| crystal | space group | system | theory | volume [Å³ per atom] | measured |
|---|---|---|---|---|---|
| CeMg2Rh | No. 63 | - | DFT-r2SCAN | 22.3 | - |
| CdAl4As4Se | R3m | - | DFT-r2SCAN | 23.9 | - |
| Ni4Ir | No. 87 | - | DFT-r2SCAN | 11.4 | - |
| LuZn3P3 | No. 63 | nonmagnetic calculation | DFT-r2SCAN | 18.9 | - |
| La8Ge5S | No. 82 | - | DFT-r2SCAN | 28.7 | - |
| Sr9Pb3N2 | P-3m1 | - | DFT-r2SCAN | 31.8 | - |
| MnPd3O6 | No. 10 | - | r2SCAN+U | 10.8 | - |
| orthorhombic CdP2 | - | - | r2SCAN+rVV10 | 23.1 | volume 23.07 Å³/atom (diffraction) |